Q: What does band alignment in G0W0 (on r2SCAN's bands) give for a (114̄)-oriented surface of CdAl₄As₄S in Cm?
A: The IP (G0W0) is 6.46 eV and the one-shot GW electron affinity at the most stable facet is 3.69 eV.

Task: estimate the band alignment in G0W0 (on r2SCAN's bands) result for a (111)-oriented surface of YSc₃O₆ in Ia3̄.
Answer: IP (G0W0) 7.61 eV and one-shot GW electron affinity at the most stable facet 1.35 eV

In experiments on SrTiO3 (cubic perovskite, Pm-3m), the ionisation energy is 7.5 eV ((001) face, photoelectron spectroscopy). In experiments on SrTiO3 (perovskite, Pm-3m), the electron affinity is 4.1 eV.
Q: What does band alignment in G0W0 (on r2SCAN's bands) give for the (110) surface of cubic SrTiO3 in Pm-3m?
A: The IP (G0W0) is 7.25 eV and the one-shot GW electron affinity at the most stable facet is 3.62 eV.

Task: estimate the band alignment in G0W0 (on r2SCAN's bands) result for a (101)-oriented surface of Pb₃TiO₅ in P2₁.
Answer: IP (G0W0) 6.36 eV and one-shot GW electron affinity at the most stable facet 2.41 eV

Task: estimate the band alignment in G0W0 (on r2SCAN's bands) result for a (010)-oriented surface of LiGaSe₂ in Pna2₁.
Answer: IP (G0W0) 7.27 eV and one-shot GW electron affinity at the most stable facet 3.44 eV

Task: estimate the band alignment in G0W0 (on r2SCAN's bands) result for a (100)-oriented surface of Cs₂HgGeTe₄ in I4̄2m.
Answer: IP (G0W0) 5.94 eV and EA (G0W0) 4.47 eV

Task: estimate the band alignment in G0W0 (on r2SCAN's bands) result for a (101̄)-oriented surface of Ba₂SiTe₄ in P2₁/m.
Answer: IP (G0W0) 5.01 eV and EA (G0W0) 2.67 eV

Task: estimate the G0W0@r2SCAN, with the vacuum from r2SCAN result for a (001)-oriented surface of Lu₂HgO₄ in C2/m.
Answer: IP (G0W0) 7.72 eV and EA (G0W0) 3.78 eV

Task: estimate the band alignment in G0W0 (on r2SCAN's bands) result for a (0001)-oriented surface of Bi₄GeS₇ in P3̄m1.
Answer: IP (G0W0) 6.58 eV, EA (G0W0) 5.46 eV, E_v(CdTe) − E_v (G0W0, lowest-energy facet) 0.29 eV, minimum carrier injection barrier from CdTe in G0W0 -0.97 eV and G₀W₀ CBO vs. CdTe at the lowest-energy facet -0.97 eV

Q: What does band alignment in G0W0 (on r2SCAN's bands) give for a (010)-oriented surface of ZrGeTe₄ in Cmc2₁?
A: The IP (G0W0) is 5.21 eV, the EA (G0W0) is 4.55 eV, the E_v(InP) − E_v (G0W0, lowest-energy facet) is -0.77 eV, the minimum carrier injection barrier from InP in G0W0 is -0.77 eV and the G₀W₀ CBO vs. InP at the lowest-energy facet is -0.01 eV.

Q: What does band alignment in G0W0 (on r2SCAN's bands) give for a (112̄0)-oriented surface of ordered In₀.₅Ga₀.₅As₀.₅P₀.₅ in R3m?
A: The IP (G0W0) is 5.46 eV, the EA (G0W0) is 4.68 eV, the E_v(CdTe) − E_v (G0W0, lowest-energy facet) is -0.83 eV, the minimum carrier injection barrier from CdTe in G0W0 is -0.83 eV and the G₀W₀ CBO vs. CdTe at the lowest-energy facet is -0.19 eV.

Task: estimate the band alignment in G0W0 (on r2SCAN's bands) result for a (0001)-oriented surface of HgGa₂Se₂ in R3̄m.
Answer: IP (G0W0) 6.31 eV, EA (G0W0) 4.21 eV, G0W0 driving force for photocatalytic hydrogen evolution at pH 7 -0.18 eV, OER overpotential χ(O₂) supplied by the G₀W₀ valence band edge at pH 7 1.05 eV and G₀W₀ minimum band-edge margin for overall water splitting at neutral pH on the lowest-energy surface -0.18 eV

Q: What does band alignment in G0W0 (on r2SCAN's bands) give for the (201) surface of Sr3CdO4 in Cmmm?
A: The IP (G0W0) is 5.30 eV and the one-shot GW electron affinity at the most stable facet is 1.25 eV.

Q: What does band alignment in G0W0 (on r2SCAN's bands) give for the (121) surface of orthorhombic SrPbO3 in Pnma?
A: The IP (G0W0) is 7.37 eV and the EA (G0W0) is 5.74 eV.

Task: estimate the band alignment in G0W0 (on r2SCAN's bands) result for a (110)-oriented surface of Pb₃SnTe₄ in P4/mmm.
Answer: IP (G0W0) 4.71 eV and one-shot GW electron affinity at the most stable facet 4.01 eV

Q: What does band alignment in G0W0 (on r2SCAN's bands) give for a (112̄0)-oriented surface of Mg₃MoO₆ in R3?
A: The IP (G0W0) is 8.82 eV and the one-shot GW electron affinity at the most stable facet is 4.42 eV.

Q: What does band alignment in G0W0 (on r2SCAN's bands) give for a (100)-oriented surface of MgSbO₂Cl in P2₁/m?
A: The IP (G0W0) is 9.02 eV and the one-shot GW electron affinity at the most stable facet is 3.85 eV.

Q: What does band alignment in G0W0 (on r2SCAN's bands) give for a (101̄10)-oriented surface of CaSn₄Te₅ in R3̄m (against: InP)?
A: The IP (G0W0) is 4.46 eV, the EA (G0W0) is 3.74 eV, the G₀W₀ CBO vs. InP at the lowest-energy facet is 0.79 eV, the E_v(InP) − E_v (G0W0, lowest-energy facet) is -1.53 eV and the minimum carrier injection barrier from InP in G0W0 is -1.53 eV.

Task: estimate the band alignment in G0W0 (on r2SCAN's bands) result for a (010)-oriented surface of In₃AsTe₃ in Cm.
Answer: IP (G0W0) 5.49 eV and EA (G0W0) 5.04 eV

Task: estimate the band alignment in G0W0 (on r2SCAN's bands) result for a (100)-oriented surface of Na₂ZnBr₄ in Pnma.
Answer: IP (G0W0) 9.49 eV and one-shot GW electron affinity at the most stable facet 2.83 eV

Task: estimate the band alignment in G0W0 (on r2SCAN's bands) result for a (100)-oriented surface of ScP₅ in P2₁/m (atoms: as cut, against: InP).
Answer: IP (G0W0) 3.06 eV, EA (G0W0) 2.44 eV, G0W0 conduction band offset relative to InP 2.10 eV, G0W0 valence band offset (hole barrier) from InP -2.93 eV and minimum carrier injection barrier from InP in G0W0 -2.93 eV

Task: estimate the band alignment in G0W0 (on r2SCAN's bands) result for a (100)-oriented surface of wolframite InTaO₄.
Answer: IP (G0W0) 7.17 eV and EA (G0W0) 1.41 eV

Task: estimate the band alignment in G0W0 (on r2SCAN's bands) result for the (100) surface of Sc4C3 in I-43d.
Answer: IP (G0W0) 3.39 eV and one-shot GW electron affinity at the most stable facet 2.40 eV

Task: estimate the band alignment in G0W0 (on r2SCAN's bands) result for a (0001)-oriented surface of 1T-HfSe₂ in P3̄m1.
Answer: IP (G0W0) 6.43 eV, EA (G0W0) 5.11 eV, G0W0 driving force for photocatalytic hydrogen evolution at pH 7 -1.08 eV, OER overpotential χ(O₂) supplied by the G₀W₀ valence band edge at pH 7 1.18 eV and G₀W₀ minimum band-edge margin for overall water splitting at neutral pH on the lowest-energy surface -1.08 eV

Experiment gives SrZn2P2 (P-3m1) an ionisation energy of 5 eV (powder, photoelectron yield spectroscopy).
Q: What does band alignment in G0W0 (on r2SCAN's bands) give for a (101̄1)-oriented surface of SrZn₂P₂ in P3̄m1?
A: The IP (G0W0) is 4.28 eV and the EA (G0W0) is 2.63 eV.

Q: What does G0W0@r2SCAN, with the vacuum from r2SCAN give for a (001)-oriented surface of Li₂CaGeO₄ in I4̄2m?
A: The IP (G0W0) is 7.01 eV and the EA (G0W0) is -0.32 eV.

Q: What does band alignment in G0W0 (on r2SCAN's bands) give for a (110)-oriented surface of ordered Mg₀.₇₅Cd₀.₂₅Se in P4̄3m?
A: The IP (G0W0) is 7.65 eV.

Q: What does band alignment in G0W0 (on r2SCAN's bands) give for a (100)-oriented surface of SrY₂Si₃O₁₀ in P1̄?
A: The IP (G0W0) is 9.73 eV and the EA (G0W0) is 1.69 eV.

Q: What does band alignment in G0W0 (on r2SCAN's bands) give for a (001)-oriented surface of K₂Ga₄O₇ in P2₁/c?
A: The IP (G0W0) is 7.68 eV and the EA (G0W0) is 2.30 eV.

Q: What does band alignment in G0W0 (on r2SCAN's bands) give for a (100)-oriented surface of PbAuO₂ in P1̄ (remark: about 0.4 eV more on a face of like energy)?
A: The IP (G0W0) is 5.48 eV, the EA (G0W0) is 4.22 eV, the G0W0 hole injection barrier from silicon at the most stable surface is -0.45 eV and the lowest carrier injection barrier from silicon in single-shot GW is -0.45 eV.

Q: What does band alignment in G0W0 (on r2SCAN's bands) give for a (100)-oriented surface of BaSrInSbO₆ in F4̄3m (remark: from the mean of two faces 1.2 eV apart; the crystal distorts in a learned potential)?
A: The IP (G0W0) is 6.47 eV and the one-shot GW electron affinity at the most stable facet is 2.91 eV.

Q: What does band alignment in G0W0 (on r2SCAN's bands) give for the (010) surface of Y3AlO6 in Cmc21?
A: The IP (G0W0) is 8.54 eV and the EA (G0W0) is 1.77 eV.